L12 TaRh$_3$ by r²SCAN => ε″ (interband, 3 eV) 41, ε″ (interband, 5 eV) 11
Li3Mn3RhS8 (space group R-3m) by r²SCAN => resistivity–mean free path product along the worst axis 67.1 ×10⁻¹⁶ Ω m², current spin polarisation P 40 %
La$_5$Sn$_2$Se$_2$ (space group Cmce) by r²SCAN+rVV10 => average Bader charge of La 1.25 e, average Bader charge of Sn -1.61 e, average Bader charge of Se -1.52 e
alpha-cristobalite GeO$_2$ by GW (G₀W₀@r²SCAN) => calculated E$_g$ 6.8 eV [experiment: GeO2 (rutile, P42/mnm): band gap 4.68 eV (10 K, optical absorption)]